compound  space group  system  theory  result  measured
(011̄) Ag₂InGaTe₃Se surface  P1  -  r2SCAN  surface energy 0.3 J/m2  -
AlNbO4  I41md  temperature: 300  r2SCAN  lattice thermal conductivity along c at 300 K by the Boltzmann equation in r2SCAN 5.54 W/(m K)  AlNbO4 (C2/m): thermal conductivity 2 W/(m K) (polycrystal, 90.6% dense, 298 K, laser flash with DSC heat capacity)
KTlSe  Pmn2₁  -  r2SCAN  electronic permittivity by r2SCAN 5.63  -
Ti₂GeSi₃  C222₁  -  linear response in r2SCAN  electron-phonon coupling λ 0.33  -